Crystal; Symmetry; System; Functional; Result; expt.
trigonal ordered In0.5Ga0.5P; P3m1; (0001)-plane biaxial strain: -1.5%; r2SCAN; "hole conductivity effective mass (directional harmonic mean) 0.259 mₑ; strain energy per atom 5.637 meV/atom; average of the two in-plane principal stresses (tension taken as positive) -2.636 GPa"; -
rhombohedral Zn4Ir3; R-3m; -; PET-OMat-S (machine-learned potential); softest optical mode frequency at q = 0 (negative if unstable) 67.94 cm^-1; -
orthorhombic Co4HfSc3; Pmmm; (001)-plane biaxial strain: -0.75%; PBEsol; mean atomic volume 14.6 Å^3/atom; -
L10 CoPt; P4/mmm; -; rSCAN; net magnetic moment μ 1.21 μB/atom; net moment = 1.2 μB/atom
tetragonal ordered AlAs0.25Sb0.75; I-42m; -; CAM-B3LYP; theoretical E_gap 4.18 eV; -
BaHfTa2O8; P-3m1; -; PBEsol; theoretical E_gap 4.54 eV; -
tetragonal InNaCs2ClF5; I4mm; -; HSE06; mean atomic volume 20.5 Å^3/atom; -
monteponite (cadmium monoxide); -; (001)-plane biaxial strain: +0.8%; PBEsol; mean atomic volume 13.0 Å^3/atom; unstrained CdO (Fm-3m): volume = 12.94 Å³/atom (diffraction)
alpha-PbO2-type SnO2; Pbcn; -2.4% uniaxial strain along [001]; LAK; theoretical E_gap 2.53 eV; SnO2 (Pbcn): band gap = 3.74 eV (film, optical transmission)
tetragonal Ag3ZnCu2Lu6; I4mm; -; rev-vdW-DF2; density of states within about 0.4 eV of the Fermi energy 0.649 states/eV per atom; -
rhombohedral Hg3Cd5Se6Te2; R3m; [1-100] axis strained uniaxially by +0.75%; HISS; theoretical E_gap 0.52 eV; -
orthorhombic PbSrPI; Pmm2; -; rVV10; "density 4.242 g/cc; ⟨dNN⟩ 2.913 Å; a 4.313 Å; unit-cell parameter b 4.906 Å; length of lattice vector c 8.375 Å; mean distance between the iodine site and the 2 closest atoms 3.215 Å"; -